Simulation summary

- Cr3VSi4 in R3: LAK (remark: doubtful: it includes the strain energy of another functional's geometry) E_f 0.0 eV atom⁻¹
- Ru₄GeSi₃ in R3, no. 146: optB88-vdW volume per atom 14 A^3/atom
- Zr₂Lu₂O₇ pyrochlore: PBE min. optical phonon freq. at Γ (imag. as negative) -31.29 cm^-1
- Co₁₂Lu₂P₇ in P6̄, no. 174: PBE largest atomic spin magnetic moment 0.740 μ_B
- In₂SeS in Pmn2₁, no. 31, under an applied pressure of 6 GPa: PBE (remark: doubtful: the gap is so narrow that the bands may be crossed or inverted) theoretical lowest direct bandgap 1.163 eV
- MnAg₃I₆O₁₈ in P1̄, no. 2: PBE+U volume per atom 16 A^3/atom; vs experiment: volume = 14.88 Å³/atom (293 K, diffraction)
- HgCdSSe in P3m1, no. 156: LDA volume per atom 26 A^3/atom
- CuInH₂O₂ in P4̄m2, no. 115, under an applied pressure of 8 GPa: PBE+D3(BJ) DOS near EF (about ±0.2 eV) 0.086 states/eV per atom